DFT results

[PET-OMat-S (machine-learned potential)] TiTaW2 (Cmm2): G_Hill = 55.97 GPa, E_VRH = 153.7 GPa, νH = 0.373, polycrystalline longitudinal sound velocity = 4.328 km s⁻¹, S-wave velocity of the polycrystalline material = 1.948 km s⁻¹, elastic Debye temperature θD = 255.4 K
[PET-OMat-S (machine-learned potential)] Fe5Co3Mn2 (P4/mmm): G_Hill = 81.26 GPa, E_VRH = 212.2 GPa, elastic tensor component C11 = 243.4 GPa, elastic tensor component C12 = 154.1 GPa, elastic tensor component C13 = 150.4 GPa, elastic tensor component C33 = 243.3 GPa
[PET-OMat-S (machine-learned potential)] orthorhombic PbHf2SiO8 (Imm2, no. 44): G_Hill = 75.58 GPa, E_VRH = 199.8 GPa, νH = 0.322, polycrystalline longitudinal sound velocity = 5.871 km s⁻¹, S-wave velocity of the polycrystalline material = 3.008 km s⁻¹, elastic Debye temperature θD = 439.0 K
[PET-OMAD-S (machine-learned potential)] trigonal Sc3C2I (P-3m1, no. 164): G_Hill = 73.51 GPa, E_VRH = 175.9 GPa, elastic tensor component C11 = 219.6 GPa, elastic tensor component C12 = 45.33 GPa, elastic tensor component C13 = 43.17 GPa, elastic tensor component C33 = 173.2 GPa
[PET-OMAD-S (machine-learned potential)] monoclinic Ge3Si8C (Cm, no. 8): G_Hill = 40.30 GPa, E_VRH = 104.0 GPa, νH = 0.290, polycrystalline longitudinal sound velocity = 6.538 km s⁻¹, S-wave velocity of the polycrystalline material = 3.554 km s⁻¹, elastic Debye temperature θD = 436.9 K
[MACE-MPA-0 (machine-learned potential)] monoclinic HfNbO4 (Pc, no. 7): G_Hill = 85.58 GPa, E_VRH = 227.0 GPa, νH = 0.326, polycrystalline longitudinal sound velocity = 6.285 km s⁻¹, S-wave velocity of the polycrystalline material = 3.192 km s⁻¹, elastic Debye temperature θD = 478.1 K
[DFT-PBE] B1 lead(II) selenide: G_Hill = 27.34 GPa, E_VRH = 68.65 GPa, elastic tensor component C11 = 115.7 GPa, elastic tensor component C12 = 12.40 GPa, elastic tensor component C44 = 17.34 GPa [lab value: shear modulus = 25.9 GPa (clausthalite), Young's modulus = 65.2 GPa (300 K, from measured sound speeds, ultrasonic pulse-echo), C11 = 124 GPa (300 K), C12 = 19.7 GPa (rock salt, 77.4 K), C44 = 15.53 GPa (cubic, single crystal, 298 K)]
[SevenNet-l3i5 (machine-learned potential)] rhombohedral InGaAl2Se6 (R3, no. 146): G_Hill = 10.70 GPa, E_VRH = 30.18 GPa, elastic tensor component C11 = 93.35 GPa, elastic tensor component C12 = 59.21 GPa, elastic tensor component C13 = 30.46 GPa, elastic tensor component C33 = 85.01 GPa
[DFT-PBEsol] hexagonal Ge3Sn (P-6m2, no. 187): G_Hill = 35.99 GPa, E_VRH = 89.88 GPa, elastic tensor component C11 = 109.9 GPa, elastic tensor component C12 = 39.00 GPa, elastic tensor component C13 = 27.62 GPa, elastic tensor component C33 = 128.5 GPa
[SevenNet-l3i5 (machine-learned potential)] CuCoAl2 (P4/mmm) (remark: doubtful: it relaxed to a cell whose proportions differ from the given one's by over 8%): G_Hill = 52.49 GPa, E_VRH = 141.3 GPa, elastic tensor component C11 = 223.7 GPa, elastic tensor component C12 = 125.8 GPa, elastic tensor component C13 = 134.9 GPa, elastic tensor component C33 = 158.5 GPa
[MACE-MPA-0 (machine-learned potential)] trigonal tellurium (remark: doubtful: it relaxed to a cell whose proportions differ from the given one's by over 8%): G_Hill = 10.02 GPa, E_VRH = 27.84 GPa, elastic tensor component C11 = 73.74 GPa, elastic tensor component C12 = 25.80 GPa, elastic tensor component C44 = 5.08 GPa, νH = 0.389 [lab value: shear modulus = 16 GPa (trigonal), Young's modulus = 41.3 GPa (298 K, crystallographic direction not reported), C11 = 32.57 GPa (single crystal), C12 = 8.45 GPa (single crystal), C44 = 31.2 GPa (trigonal, single crystal, constant electric field), Poisson's ratio = 0.33 (hexagonal)]
[MACE-MPA-0 (machine-learned potential)] hexagonal Sc3AlN4 (P-6m2, no. 187): G_Hill = 71.18 GPa, E_VRH = 186.5 GPa, νH = 0.310, polycrystalline longitudinal sound velocity = 8.494 km s⁻¹, S-wave velocity of the polycrystalline material = 4.457 km s⁻¹, elastic Debye temperature θD = 637.4 K
[DFT-PBEsol] cuprite dicopper oxide: G_Hill = 5.32 GPa, E_VRH = 15.75 GPa, elastic tensor component C11 = 142.8 GPa, elastic tensor component C12 = 125.4 GPa, elastic tensor component C44 = 3.78 GPa [lab value: shear modulus = 10.35 GPa (Cu2O type, Hill average from single-crystal elastic constants, ultrasonic pulse), Young's modulus = 30.12 GPa (cuprite, 293 K), C11 = 121 GPa, C12 = 108.6 GPa (cuprite, 293 K), C44 = 10.9 GPa (cubic)]
[PET-MAD-S 1.6 (machine-learned potential)] monoclinic Sc4GaN5 (C2/m, no. 12): G_Hill = 142.5 GPa, E_VRH = 346.6 GPa, νH = 0.216, polycrystalline longitudinal sound velocity = 9.009 km s⁻¹, S-wave velocity of the polycrystalline material = 5.422 km s⁻¹, elastic Debye temperature θD = 804.0 K
[MACE-MPA-0 (machine-learned potential)] trigonal GaInAsBi (P3m1, no. 156): G_Hill = 15.92 GPa, E_VRH = 42.43 GPa, elastic tensor component C11 = 63.87 GPa, elastic tensor component C12 = 34.32 GPa, elastic tensor component C13 = 27.72 GPa, elastic tensor component C33 = 73.87 GPa
[PET-OMat-S (machine-learned potential)] monoclinic Sc2AlN3 (C2/m, no. 12): G_Hill = 146.6 GPa, E_VRH = 356.4 GPa
[PET-MAD-S 1.6 (machine-learned potential)] monoclinic GeSi11 (Cm, no. 8): G_Hill = 54.71 GPa, E_VRH = 135.3 GPa, νH = 0.237, HV (empirical estimate) = 8.261 GPa, polycrystalline longitudinal sound velocity = 7.822 km s⁻¹, S-wave velocity of the polycrystalline material = 4.593 km s⁻¹
[PET-MAD-S 1.6 (machine-learned potential)] Sc2AgCu (P4mm): G_Hill = 33.72 GPa, E_VRH = 87.81 GPa, elastic tensor component C11 = 102.4 GPa, elastic tensor component C12 = 64.51 GPa, elastic tensor component C13 = 61.25 GPa, elastic tensor component C33 = 89.31 GPa
[DFT-PBE] vacancy-ordered double perovskite potassium hexachlorohafnate: G_Hill = 5.75 GPa, E_VRH = 14.79 GPa, elastic tensor component C11 = 17.48 GPa, elastic tensor component C12 = 8.53 GPa, elastic tensor component C44 = 6.80 GPa
[r2SCAN+rVV10] orthorhombic stannous oxide (SnO) (Pmn21, no. 31): G_Hill = 15.15 GPa, E_VRH = 36.50 GPa, νH = 0.205
[DFT-PBE] B3N2P (Imm2): G_Hill = 246.1 GPa, E_VRH = 561.2 GPa
[MACE-MPA-0 (machine-learned potential)] trigonal HfMo2CN2 (P-3m1, no. 164): G_Hill = 96.77 GPa, E_VRH = 259.8 GPa, elastic tensor component C11 = 414.3 GPa, elastic tensor component C12 = 206.5 GPa, elastic tensor component C13 = 192.6 GPa, elastic tensor component C33 = 459.1 GPa
[EAM (force field)] AlAg (P4/mmm): G_Hill = 29.25 GPa, E_VRH = 79.41 GPa, elastic tensor component C11 = 135.0 GPa, elastic tensor component C12 = 60.38 GPa, elastic tensor component C13 = 80.72 GPa, elastic tensor component C33 = 122.2 GPa
[PET-OMat-S (machine-learned potential)] IrCo2Ag (P4/mmm): G_Hill = 68.73 GPa, E_VRH = 182.4 GPa, elastic tensor component C11 = 246.2 GPa, elastic tensor component C12 = 132.5 GPa, elastic tensor component C13 = 153.0 GPa, elastic tensor component C33 = 210.0 GPa
[MACE-MPA-0 (machine-learned potential)] cubic Li6CaCl8 (Fm-3m, no. 225): G_Hill = 17.74 GPa, E_VRH = 44.50 GPa, elastic tensor component C11 = 46.88 GPa, elastic tensor component C12 = 21.83 GPa, elastic tensor component C44 = 22.40 GPa, νH = 0.254
[SevenNet-l3i5 (machine-learned potential)] monoclinic PtRuNi2Si4 (Pm, no. 6): G_Hill = 45.72 GPa, E_VRH = 126.0 GPa, νH = 0.378, polycrystalline longitudinal sound velocity = 5.373 km s⁻¹, S-wave velocity of the polycrystalline material = 2.378 km s⁻¹, elastic Debye temperature θD = 335.6 K
[PET-OMAD-S+D3(BJ) (machine-learned potential)] hexagonal Mg3Se2Te (P63mc, no. 186): G_Hill = 11.49 GPa, E_VRH = 31.76 GPa, elastic tensor component C11 = 61.96 GPa, elastic tensor component C12 = 40.82 GPa, elastic tensor component C13 = 34.00 GPa, elastic tensor component C33 = 62.45 GPa
[Stillinger-Weber (force field)] trigonal Cd7HgSe8 (P3m1, no. 156): G_Hill = 29.44 GPa, E_VRH = 74.59 GPa, elastic tensor component C11 = 94.61 GPa, elastic tensor component C12 = 34.61 GPa, elastic tensor component C13 = 30.67 GPa, elastic tensor component C33 = 98.56 GPa
[DFT-PBEsol] trigonal Al3PAs2 (P3m1, no. 156), on the lattice of Ga3PAs2: G_Hill = 41.47 GPa, E_VRH = 106.3 GPa, elastic tensor component C11 = 145.1 GPa, elastic tensor component C12 = 53.89 GPa, elastic tensor component C13 = 44.93 GPa
[SevenNet-l3i5 (machine-learned potential)] tetragonal Ba2ZrSnO6 (P4/mmm, no. 123): G_Hill = 88.76 GPa, E_VRH = 221.7 GPa, νH = 0.249, polycrystalline longitudinal sound velocity = 6.432 km s⁻¹, S-wave velocity of the polycrystalline material = 3.719 km s⁻¹, elastic Debye temperature θD = 498.1 K
[PET-OMat-S (machine-learned potential)] monoclinic VSiC2 (Pm, no. 6): G_Hill = 72.60 GPa, E_VRH = 193.5 GPa, νH = 0.332, polycrystalline longitudinal sound velocity = 8.671 km s⁻¹, S-wave velocity of the polycrystalline material = 4.345 km s⁻¹, elastic Debye temperature θD = 650.0 K
[MACE-MPA-0 (machine-learned potential)] rhombohedral Mn3Fe3GaSi (R3m, no. 160): G_Hill = 74.14 GPa, E_VRH = 193.1 GPa, elastic tensor component C11 = 301.7 GPa, elastic tensor component C12 = 109.7 GPa, elastic tensor component C13 = 78.32 GPa, elastic tensor component C33 = 326.5 GPa